Simulation summary

compound & space group & lab value & method & volume per atom [Å³/atom] \\
\hline
SrNaAs & F$\bar{4}$3m, no. 216 & SrNaAs (P-62m): volume = 27.04 Å³/atom (diffraction) & DFT (LDA) & 29 \\
ZrScN & P$\bar{6}$m2, no. 187 & - & r2SCAN+D3(BJ)-ATM & 16 \\